Compound & Symmetry & Case & Theory & Volume per atom [Å3/atom] & measured \\
\hline
GeSi$_{3}$ & P3m1 & -3% biaxial strain in the (0001) plane & PBE & 20.2 & - \\
zinc blende SeZn & F$\bar{4}$3m & - & revPBE+D3 & 22.4 & volume = 22.76 Å³/atom (diffraction) \\